In5AlP5As in P3m1 | HSE06 | theoretical band gap E<sub>g</sub>: 1.29 eV
C3 N6 Sc2 in #167 | GGA-PBEsol (remark: doubtful) | directionally averaged hole effective mass (harmonic mean): 1.626 mₑ
Ga1 N5 Sc2 Y2 in #166 | optB88-vdW | heat of formation: -1.68 eV atom⁻¹
Cr3 Fe1 in #63, (001)-plane biaxial strain: -2.4%, cell clamped out of plane | PET-OMat-S (machine-learned potential) | elastic strain energy: 19.64 meV per atom | mean in-plane stress (negative in compression): -12.33 GPa
Ba5 Bi4 in #64, under an applied pressure of 1 GPa | r²SCAN | largest Bi–ligand distance in the first coordination shell: 3.579 Å | ΔV/V<sub>0</sub>: -3.345 %
potassium oxide in #136 | TM (remark: doubtful) | directionally averaged hole effective mass (harmonic mean): 4.067 mₑ
rhombohedral bismuth selenide in #166, uniaxially strained by +0.5% along [11-20] | LDA | theoretical band gap E<sub>g</sub>: 0.34 eV [measured: unstrained Bi2Se3 (quintuple-layer structure, R-3m): band gap 0.3 eV (ARPES)]
Ag6 Au1 in #166, under an applied pressure of 10 GPa | r²SCAN | V/N: 16.2 Å3/atom
Al2 Ga2 N1 P3 in #8 | HSE06 | a: 12.21 Å | b-axis lattice constant: 3.663 Å | lattice parameter c: 6.369 Å | ρ: 3.560 g/cc | mean nearest-neighbour (NN) spacing: 2.145 Å | lattice angle β of the conventional cell: 100.5 deg
Ga1 In3 N3 Sb1 in #156, cell parameters taken from In<sub>3</sub>AlN<sub>3</sub>Sb | HSEsol | electronic DOS in a window of about ±0.2 eV centered on the Fermi energy: 0.136 states/eV per atom
MnCoSn in I4mm | r²SCAN | minimum optical phonon frequency ω<sub>min</sub> at the Γ point (imaginary modes negative): 133.2 cm⁻¹
Cd1 La2 Rh3 in #166 | r²SCAN | c<sub>33</sub>: 205.0 GPa | c<sub>44</sub>: 25.06 GPa | Poisson's ratio (Hill): 0.364 | longitudinal sound speed in the polycrystalline material: 3.973 km s⁻¹ | S-wave velocity of the polycrystalline material: 1.837 km s⁻¹ | θ<sub>D</sub>^el: 226.2 K
iron oxychloride in #13, cell parameters taken from FeOBr | HSE06 | theoretical band gap E<sub>g</sub>: 3.03 eV [measured: unstrained FeOCl (Pmmn): band gap 1.9 eV]
Al4 As1 Ga2 N5 in #156 | optPBE-vdW | electronic DOS in a window of about ±0.4 eV centered on the Fermi energy: 0.168 states/eV per atom
Cd1 F3 Na1 in #161 | DD-PBE0 | optical absorption threshold at 10 per micron: 9.409 eV | R at 589 nm: 2.171 % | n(589 nm): 1.346 | extinction coefficient κ (λ = 589 nm): 0.000 | n(193 nm): 1.404 | extinction coefficient κ (λ = 193 nm): 0.000
Ge1 S3 Sn1 in #162 | r²SCAN+rVV10 | heat of formation: -0.41 eV atom⁻¹
Ba1 Cd1 O2 in #129 | LDA | optical absorption threshold at 10 per micron: 2.736 eV | R at 589 nm: 18.75 % | n(589 nm): 2.500 | extinction coefficient κ (λ = 589 nm): 0.239 | n(193 nm): 1.829 | extinction coefficient κ (λ = 193 nm): 1.256
SrWO4 in P2/c, +1.5% uniaxial strain along [001] | mBEEF (remark: doubtful) | m<sub>e</sub>*: 3.01 mₑ
Fe2 S6 Te1 in #136, under an applied pressure of 15 GPa | GGA-PBEsol | electronic DOS in a window of about ±0.4 eV centered on the Fermi energy: 0.637 states/eV per atom | DOS spin polarization near E<sub>F</sub>: -11.10 % | max. atomic spin moment m<sub>s</sub>: 0.909 μ_B
Co1 K2 Te2 in #72, in the ferromagnetic phase | BLYP | net magnetic moment μ: 0.58 μ_B/atom
SrB2S4 in R-3, +2% biaxial strain in the (0001) plane | TASK | theoretical direct gap E<sub>g</sub>,dir: 4.080 eV
N4 Ru1 Ti2 Zr1 in #187, under an applied pressure of 3 GPa | r²SCAN | a: 2.970 Å | lattice parameter c: 10.86 Å | ρ: 6.888 g/cc | mean nearest-neighbour (NN) spacing: 2.136 Å | minimum first-shell distance around Ru: 2.275 Å | largest Ru–ligand distance in the first coordination shell: 2.275 Å
La3 Mg1 O1 in #221, under an applied pressure of 1 GPa | r²SCAN | a: 5.094 Å | ρ: 5.741 g/cc | mean nearest-neighbour (NN) spacing: 2.758 Å | minimum first-shell distance around O: 2.547 Å | largest O–ligand distance in the first coordination shell: 2.547 Å | ΔV/V<sub>0</sub>: -1.667 %
Ag3 Al1 Cu3 in #160 | vdW-DF2 | theoretical band gap E<sub>g</sub>: 0.00 eV